Calculated properties

We ran PET-OMat-S (machine-learned potential) on tetragonal intermetallic La₂CoGa₈ in P4/mmm (-1% uniaxial strain along [100]) and found that its average volume per atom is 20.1 Å^3/atom.
We ran PBEsol on tetragonal strontium manganese molybdenum oxide Sr₂MnMoO₆ in I4/m (remark: doubtful) and found that its cell parameter a is 5.469 Å, its length of lattice vector c is 7.757 Å, its density is 6.042 g/cm^3 and its average nearest-neighbour interatomic distance is 2.072 Å. Measurements on Sr2MnMoO6 ((NH4)3FeF6 type, Fm-3m) find a density of 5.516 g/cm³ (X-ray density).
We ran SCAN+rVV10 on tetragonal intermetallic TmMn₂Sn₂ in I4/mmm and found that its net magnetization is 1.72 μB/atom.
We ran PET-MAD-S 1.6+D3(BJ) (machine-learned potential) on tetragonal copper mercury tin telluride Cu₂HgSnTe₄ in I4̄2m and found that its formation energy per atom is -0.17 eV atom⁻¹.
We ran r2SCAN+SOC on AlB2-type BaGa2 in P6/mmm (remark: doubtful) and found that its Fermi-surface average of v_F is 3.472 10⁵ m/s.
We ran PET-OMat-S (machine-learned potential) on hexagonal Co₃Nb₃GeSi₂ in P6̄ and found that its c44 is 124.9 GPa, its ν_H is 0.297, its v_L (polycrystal) is 6.356 km s⁻¹, its S-wave velocity of the polycrystalline material is 3.415 km s⁻¹ and its θ_D from the mean sound velocity is 472.8 K.
We ran EAM (force field) on trigonal intermetallic Mg₂Cu in P3̄m1 and found that its average volume per atom is 19.3 Å^3/atom. Experimentally, Mg2Cu (Fddd) has a volume of 18.22 Å³/atom (diffraction).
When orthorhombic CdLi₂SiSe₄ in Pmn2₁ is calculated with LDA (remark: doubtful), the hole effective mass m_h* harmonically averaged over directions is 1.266 m_e.